First-principles data

Formula, Space group, expt., Method, Volume per atom [Å³/atom]
Li2HfAsP, P3m1, -, r2SCAN, 17.5
Sr6BiP2I3, C2/m, -, r2SCAN+rVV10, 36.2
YCuW2O8, P-1, YCuW2O8 (P1): volume 12.59 Å³/atom (diffraction), r2SCAN, 12.9
VNiRhGa, F-43m, -, r2SCAN, 12.9
Ti3Co5B2, P4/mbm, volume 10.95 Å³/atom (diffraction), r2SCAN, 10.8
anapaite (Ca2Fe(PO4)2·4H2O), -, volume 9.40 Å³/atom (diffraction), r2SCAN+U, 9.3
CrAu8Zn2, C2/m, -, r2SCAN, 16.7
La5Rh4Si10, P4/mbm, -, r2SCAN, 19.6
YPd2Si2, I4/mmm, -, r2SCAN, 17.0
Nb2TeO8, C2/m, -, r2SCAN, 14.2
Y2Ag3, Fdd2, -, r2SCAN, 22.9
Ca2PdSn, Amm2, -, r2SCAN, 27.7